First-principles data

- 3C-SiC (F-43m): PBE0@PBE theoretical direct gap Eg,dir 6.418 eV [experiment: smallest direct gap = 6.0 eV (3C, 298 K)]
- zinc oxide (ZnO), biaxial ε∥ = +0.75%, (0001) plane: GGA-PBEsol volume per atom 11.9 Å³ per atom [experiment: unstrained ZnO (P63mc): volume = 11.90 Å³/atom (293 K, diffraction)]
- Ga2PdLi (#225): GGA-PBEsol (remark: without LO-TO splitting) highest optical phonon frequency at Γ 358 cm⁻¹
- gallium arsenide (GaAs): r²SCAN volume per atom 22.8 Å³ per atom [experiment: volume = 22.59 Å³/atom (diffraction)]
- delafossite CuRhO2 (R-3m), +1.6% biaxial strain in the (0001) plane, other dimensions held: GGA-PBEsol strain energy Es 5.237 meV per atom, average of the two in-plane principal stresses (tension taken as positive) 5.070 GPa
- 2H delafossite silver indium oxide: GW (G₀W₀@PBE) theoretical energy band gap 1.50 eV [experiment: AgInO2 (R-3m): band gap = 2.0 eV]
- rock-salt potassium iodide, 3 GPa: HSE06@PBE theoretical direct gap Eg,dir 5.371 eV [experiment: KI (rocksalt, Fm-3m) at ambient pressure: band gap = 6.0 eV]
- Au2CuY3 (#164): PET-OMAD-S (machine-learned potential) formation enthalpy -0.65 eV atom⁻¹